DFT results

[DFT-PBE] ordered In0.5Ga1.5O3 (space group Cm): a = 12.80 angstrom, lattice constant b = 3.173 angstrom, c-axis length = 6.004 angstrom, β (conventional cell) = 102.9 °
[DFT-PBEsol] α-HAlO2, Mg on the Al site, 12.5% Mg doping: a = 9.502 angstrom, lattice constant b = 2.876 angstrom, c-axis length = 4.375 angstrom, average bond length at the dopant site (6 nearest neighbors) = 2.037 angstrom, ΔV/V (per-atom volumes) = 2.298 %
[DFT-PBEsol] ilmenite-type MgSnO3 (space group R-3): a = 5.284 angstrom, c-axis length = 14.10 angstrom, density ρ = 5.581 g cm⁻³, mean nearest-neighbour distance = 2.046 angstrom, shortest interatomic distance = 2.042 angstrom [observed: a = 5.25, c = 14.09 Å (ilmenite, X-ray diffraction)]
[rev-vdW-DF2] GeSb2Se2Te2 (space group R3m): a = 4.147 angstrom, c-axis length = 40.10 angstrom
[DFT (LDA)] Na2Au (space group I4/mcm): a = 7.141 angstrom, c-axis length = 5.451 angstrom [observed: a = 7.417, c = 5.522 Å (CuAl2 type)]
[DFT (LDA)] Ga5N2P2As (space group R3m): a = 3.576 angstrom, c-axis length = 44.54 angstrom, density ρ = 5.186 g cm⁻³, mean nearest-neighbour distance = 2.113 angstrom, shortest interatomic distance = 1.927 angstrom
[DFT-PBE] CuInSe2 (copper indium diselenide) (space group R3m), I on the Se site (next to 1 Cu and 3 In), 12.5% I doping: a = 4.209 angstrom, c-axis length = 20.76 angstrom, average bond length at the dopant site (4 nearest neighbors) = 3.068 angstrom, ΔV/V (per-atom volumes) = 4.327 %
[DFT-PBEsol] La2SbBi (space group R-3m): a = 4.597 angstrom, c-axis length = 22.52 angstrom
[PBE+D3(BJ)] ZrSnSe4 (space group P2/m): a = 5.980 angstrom, lattice constant b = 3.770 angstrom, c-axis length = 6.710 angstrom, density ρ = 5.776 g cm⁻³, mean nearest-neighbour distance = 2.698 angstrom, β (conventional cell) = 92.16 °
[DFT (LDA)] TiCo2Mn (space group Fm-3m): a = 5.677 angstrom
[DFT-PBE] Ca2SrPBi (space group P4/mmm): a = 4.343 angstrom, c-axis length = 8.651 angstrom, density ρ = 4.149 g cm⁻³, mean nearest-neighbour distance = 2.953 angstrom, shortest interatomic distance = 2.747 angstrom
[PBE+D3(BJ)] Bi6Te5Se (space group P3m1): a = 4.392 angstrom, c-axis length = 23.61 angstrom, density ρ = 8.297 g cm⁻³, mean nearest-neighbour distance = 3.084 angstrom, Bi–neighbour distance averaged over the 3 closest atoms = 3.067 angstrom
[DFT-PBEsol] K2AgBiSb2 (space group P-4m2), Ge on the Bi site, 1 out of 4: a = 5.003 angstrom, c-axis length = 7.822 angstrom, average bond length at the dopant site (4 nearest neighbors) = 2.723 angstrom, ΔV/V (per-atom volumes) = -1.112 %
[DFT-r2SCAN] TiHfCN (space group P4mm), B on the N site (next to 1 Hf and 5 Ti), 1 out of 8: a = 3.157 angstrom, c-axis length = 8.928 angstrom, average bond length at the dopant site (6 nearest neighbors) = 2.210 angstrom, ΔV/V (per-atom volumes) = 0.979 %
[DFT-PBEsol] SiCO4 (space group C222_1), B on the Si site, 1 out of 4: a = 6.200 angstrom, lattice constant b = 6.201 angstrom, c-axis length = 6.078 angstrom, average bond length at the dopant site (4 nearest neighbors) = 1.471 angstrom, ΔV/V (per-atom volumes) = -4.542 %
[DFT-PBE] Sn2CGe (space group R3m), P on the Ge site, 14.3% P doping: a = 3.979 angstrom, c-axis length = 19.93 angstrom, average bond length at the dopant site (4 nearest neighbors) = 2.575 angstrom, ΔV/V (per-atom volumes) = -0.348 %
[DFT-PBEsol] GaTe, Bi substituting for Te in a sheet, 1 in 18: a = 4.087 angstrom, geometric thickness (center to center of the outermost atoms) = 5.118 angstrom, average bond length at the dopant site (3 nearest neighbors) = 2.669 angstrom, relative change in area per atom = 1.421 %
[DFT-PBE] hexagonal lanthanum oxide: a = 3.940 angstrom, c-axis length = 6.188 angstrom [observed: a = 3.94 Å (hP5)]
[DFT-r2SCAN] Ga5AlAs6 (space group Pm): a = 6.943 angstrom, lattice constant b = 4.012 angstrom, c-axis length = 9.818 angstrom
[DFT-r2SCAN] KO3Cl phase II (space group R3m): a = 5.750 angstrom, density ρ = 2.558 g cm⁻³, mean nearest-neighbour distance = 1.769 angstrom, shortest interatomic distance = 1.494 angstrom [observed: KO3Cl (monoclinic, P21/m): density 2.32 g/cm³ (specific gravity)]
[DFT-PBE] RbNaH2O2 (space group Pm), Cs on the Rb site, 1 out of 6: a = 4.357 angstrom, lattice constant b = 4.148 angstrom, c-axis length = 6.216 angstrom, average bond length at the dopant site (15 nearest neighbors) = 3.274 angstrom, ΔV/V (per-atom volumes) = 2.479 %
[DFT-r2SCAN] MgYTl (space group P-62m), Al on the Mg site, 16.7% Al doping: a = 7.506 angstrom, c-axis length = 4.606 angstrom, average bond length at the dopant site (12 nearest neighbors) = 3.250 angstrom, ΔV/V (per-atom volumes) = -1.054 %
[PBE+D3(BJ)] In4TeSe2S (space group P3m1), Sb on the Te site, 1 out of 4: a = 4.030 angstrom, c-axis length = 17.09 angstrom, average bond length at the dopant site (3 nearest neighbors) = 2.842 angstrom, ΔV/V (per-atom volumes) = -1.021 %
[rev-vdW-DF2] hexagonal GST-147: a = 4.305 angstrom, c-axis length = 23.64 angstrom [observed: a = 4.24, c = 23.8 Å (hexagonal layered 12-layer stack, powder X-ray diffraction)]